LiBr (lithium bromide), ultrathin sheet by vdW-DF → E<sub>vac</sub> − E<sub>VBM</sub> 7.2 eV
Ba2SrTi3O9 (space group Cm), +1% biaxial strain in the (001) plane by GGA-PBE → computed band gap 2.5 eV
HfPtSe4 (space group C2/m), -1.6% biaxial strain in the (100) plane by rev-vdW-DF2 → computed band gap 0.0 eV
CuPt-ordered InAlP2 (space group R3m) by vdW-DF-C09 (remark: doubtful: it includes the strain energy of another functional's geometry) → enthalpy of formation -0.4 eV atom⁻¹
ordered Ba<sub>0.5</sub>Ca<sub>0.5</sub>Si<sub>2</sub> (space group C222<sub>1</sub>, #20), +2.25% biaxial strain in the (010) plane, other dimensions held by vdW-DF2 → density of electronic states g(E) within roughly 0.4 eV on either side of the Fermi level 0.211 states/eV per atom
B1 In2 O1 Zr4 (space group P-3m1, #164), at 8 GPa by GGA-PBEsol → unit-cell parameter a 3.321 Å, unit cell dimension c 14.32 Å, density ρ 7.543 g/cm³, average nearest-neighbour interatomic distance 2.459 Å, smallest first-neighbour distance of indium 3.014 Å, maximum first-shell bond length around indium 3.321 Å
GaSb (gallium(III) antimonide) by GGA-PBEsol (remark: doubtful: so small a gap may close between the k-points) → computed band gap 0.1 eV [lab value: band gap 0.81 eV (zincblende, 4 K)]
Mg4ZrSiO8 (space group C2/m) by GGA-PBE → computed smallest direct gap 3.252 eV
cubic double perovskite strontium zinc tungstate, at 2 GPa by GGA-PBE → unit-cell parameter a 8.004 Å, density ρ 6.742 g/cm³, average nearest-neighbour interatomic distance 2.122 Å, smallest first-neighbour distance of oxygen 1.927 Å, maximum first-shell bond length around oxygen 2.075 Å, relative volume variation -1.412 % [lab value: Sr2ZnWO6 (Fm-3m) at ambient pressure: a = 7.956 Å (diffraction)]
Al1 Ga1 In2 O6 (space group Cm, #8), -2% biaxial strain in the (001) plane by LAK → hole effective mass m<sub>h</sub>* harmonically averaged over directions 2.155 m0
Ge1 Sc2 Te4 (space group I-4m2, #119), +0.8% biaxial strain in the (001) plane by MACE-MPA-0 (machine-learned potential) → cell volume per atom 30 Å3/atom
ordered In<sub>0.75</sub>Ga<sub>0.25</sub>N (space group Pm, #6) by GGA-PBE → unit-cell parameter a 5.658 Å, b-axis length 3.484 Å, unit cell dimension c 6.065 Å, density ρ 6.531 g/cm³, average nearest-neighbour interatomic distance 2.075 Å, ∠(a, c) of the conventional cell 90.07 degrees
SiO<sub>2</sub> (silicon(IV) oxide) (space group C2, #5) by GGA-PBE → minimum pair distance r<sub>min</sub> around Si sites 1.617 Å
GeSiO4 (space group P-6m2) by r²SCAN → enthalpy of formation -2.3 eV atom⁻¹
Ga1 In2 P3 (space group Cmc2<sub>1</sub>, #36) by GGA-PBE → cell volume per atom 24 Å3/atom
S5 Se3 Ti1 Zr3 (space group P3m1, #156) by rVV10 → cell volume per atom 23 Å3/atom